{"compound": "trigonal TaMo3Se7Te", "space_group": "P3m1, trigonal", "system": "at 4.5 GPa", "method": "HSE06+D3(BJ)", "calculated bandgap [eV]": 0.00}
{"compound": "TiNbCu6", "space_group": "P4/mmm", "method": "r2SCAN meta-GGA", "density [g/cm^3]": 8.425, "mean nearest-neighbour (NN) spacing [Å]": 2.547, "a [Å]": 4.170, "unit cell dimension c [Å]": 5.917, "avg. NN distance at the Cu site (12 neighbors) [Å]": 2.684}
{"compound": "tetragonal Hg2SnSiBi4", "space_group": "I-4, tetragonal", "method": "SevenNet-0 (machine-learned potential)", "V/N [A^3/atom]": 38.0}
{"compound": "epsilon-Au3In", "system": "at 6 GPa", "method": "r2SCAN meta-GGA", "minimum optical phonon frequency ω_min at the Γ point (imaginary modes negative) [1/cm]": 48.36}
{"compound": "SrBe2PAs", "space_group": "I4mm", "method": "TM", "formation enthalpy [eV atom⁻¹]": -0.67}
{"compound": "hexagonal CaZn2O3", "space_group": "P6_3mc, hexagonal", "method": "r2SCAN meta-GGA", "electron effective mass m* [m_e]": 0.27}
{"compound": "monoclinic GaAlB2N4", "space_group": "Pm, monoclinic", "method": "r2SCAN-L", "remark": "doubtful", "electron effective mass m* [m_e]": 0.47}
{"compound": "AuRhO2", "space_group": "R-3m", "method": "optB88-vdW", "Voigt–Reuss–Hill shear modulus [GPa]": 47.98, "Hill Young's modulus EH [GPa]": 131.9, "C11 [GPa]": 242.9, "C12 [GPa]": 113.2, "C13 [GPa]": 139.3}
{"compound": "SrO", "space_group": "Pm-3m", "experiment": "SrO (Fm-3m): volume = 17.01 Å³/atom (diffraction)", "method": "vdW-DF-cx", "V/N [A^3/atom]": 14.7}
{"compound": "GaAl6P7", "space_group": "I-4m2", "method": "r2SCAN meta-GGA", "remark": "doubtful", "electron effective mass m* [m_e]": 0.34}
{"compound": "Si2CGe", "space_group": "P3m1", "system": "+2.4% biaxial strain in the (0001) plane", "method": "r2SCAN meta-GGA", "(ρλ)_c [10⁻¹⁶ Ω m²]": 93.31, "E_strained − E_unstrained [meV per atom]": 12.30, "direction-averaged in-plane stress σip (positive for tension) [GPa]": 5.417, "mean Fermi velocity ⟨vF⟩ [10⁵ m/s]": 3.718}
{"compound": "monoclinic MgBe3O4", "space_group": "Cm, monoclinic", "method": "PET-OMAD-S (machine-learned potential)", "B0 [GPa]": 175}
{"compound": "Sc2Co2MnRuGe4", "space_group": "C222", "method": "DFT (PBEsol)", "remark": "not the ground state", "magnetization M [μ_B/atom]": 0.20}
{"compound": "pyrochlore Sc2Si2O7", "method": "DD-r2SCANH", "calculated direct band gap [eV]": 6.829}
{"compound": "monoclinic MgCdHg2S4", "space_group": "Pm, monoclinic", "method": "SOGGA11", "V/N [A^3/atom]": 27.3}
{"compound": "fcc Ag", "system": "+2% uniaxial strain along [110], other dimensions held", "method": "SCC-DFTB (tight binding)", "density of states within about 0.2 eV of the Fermi energy [states/eV per atom]": 0.343, "mean Fermi velocity ⟨vF⟩ [10⁵ m/s]": 11.58, "E_strained − E_unstrained [meV per atom]": 3.257, "uniaxial tensile stress (negative in compression) [GPa]": 2.680}
{"compound": "tetragonal V2MoSi2", "space_group": "P4/mbm, tetragonal", "method": "MACE-MPA-0 (machine-learned potential)", "C44 [GPa]": 139.4, "polycrystalline Poisson's ratio ν (Hill average)": 0.272, "polycrystalline longitudinal elastic wave velocity vl [km/s]": 7.685, "polycrystalline shear wave velocity [km/s]": 4.303, "ΘD (elastic) [K]": 601.2}
{"compound": "Pb4GeTe5", "space_group": "I4/mmm", "method": "DFT (PBEsol)", "electron effective mass m* [m_e]": 0.14}
{"compound": "MgHfP2", "space_group": "R-3m", "method": "MS-B86bl", "density of states within about 0.4 eV of the Fermi energy [states/eV per atom]": 0.152}
{"compound": "Li3BiS4", "space_group": "I-42m", "method": "DFT (PBEsol)", "remark": "without LO-TO splitting", "highest phonon wavenumber at q = 0 (without LO–TO splitting) [1/cm]": 402}
{"compound": "tetragonal RbIn2IBr2", "space_group": "I4/mmm, tetragonal", "method": "HSE06 hybrid DFT", "V/N [A^3/atom]": 42.4}
{"compound": "tetragonal Pt3Ag", "space_group": "I4/mmm, tetragonal", "method": "WC", "density of states within about 0.2 eV of the Fermi energy [states/eV per atom]": 1.313, "mean Fermi velocity ⟨vF⟩ [10⁵ m/s]": 2.771}
{"compound": "Cs2Pd2CoS4", "space_group": "Fmmm", "method": "MACE-MPA-0 (machine-learned potential)", "Voigt–Reuss–Hill shear modulus [GPa]": 7.01, "Hill Young's modulus EH [GPa]": 18.01, "polycrystalline Poisson's ratio ν (Hill average)": 0.285, "polycrystalline longitudinal elastic wave velocity vl [km/s]": 2.290, "polycrystalline shear wave velocity [km/s]": 1.255, "ΘD (elastic) [K]": 137.8}
{"compound": "tetragonal Cd2SiTe4", "space_group": "I-42m, tetragonal", "method": "HSE06 hybrid DFT", "calculated direct band gap [eV]": 2.380}
{"compound": "Hf3TaC4", "space_group": "Pmmm", "method": "LAK", "density of states within about 0.2 eV of the Fermi energy [states/eV per atom]": 0.164}
{"compound": "SrZn2F6", "space_group": "P-31m", "system": "+2% uniaxial strain along [1-100], other dimensions held", "method": "r2SCAN meta-GGA", "E_strained − E_unstrained [meV per atom]": 2.026, "uniaxial tensile stress (negative in compression) [GPa]": 2.273}
{"compound": "trigonal CsAgHfF6", "space_group": "P312, trigonal", "method": "PET-MAD-S 1.6 (machine-learned potential)", "remark": "without LO-TO splitting", "highest phonon wavenumber at q = 0 (without LO–TO splitting) [1/cm]": 573}
{"compound": "tetragonal Ta3MoW4", "space_group": "P4/mmm, tetragonal", "method": "DFT-LDA", "V/N [A^3/atom]": 16.0}
{"compound": "Y2LuAlS6", "space_group": "R3", "method": "MACE-MPA-0+D3(BJ) (machine-learned potential)", "Voigt–Reuss–Hill shear modulus [GPa]": 29.34, "Hill Young's modulus EH [GPa]": 78.55, "C11 [GPa]": 127.6, "C12 [GPa]": 76.82, "C13 [GPa]": 58.74, "C33 [GPa]": 98.76}
{"compound": "tetragonal V2Ru3", "space_group": "I4/mmm, tetragonal", "method": "PET-OMat-S (machine-learned potential)", "formation enthalpy [eV atom⁻¹]": -0.16}
{"compound": "ringwoodite (Mg2SiO4)", "system": "+1.5% uniaxial strain along [111]", "experiment": "unstrained Mg2SiO4 (forsterite, Pnma): thermal conductivity = 3.3 W/(m K) (ceramic), thermal conductivity = 5.03 W/(m K) (293 K), thermal conductivity = 3.46 W/(m K) (ceramic)", "method": "DFT (PBEsol)", "minimum optical phonon frequency ω_min at the Γ point (imaginary modes negative) [1/cm]": 197.3, "average κL at 300 K [W/mK]": 28.48, "lattice thermal conductivity perpendicular to the c axis at 300 K [W/mK]": 28.66, "lattice contribution to the c-axis thermal conductivity at 300 K [W/mK]": 28.13, "isotopically pure lattice thermal conductivity κ_pure at 300 K, averaged over x, y and z [W/mK]": 29.25}
{"compound": "orthorhombic ZnYGaSn", "space_group": "Pmmm, orthorhombic", "method": "WC", "density of states within about 0.2 eV of the Fermi energy [states/eV per atom]": 0.449}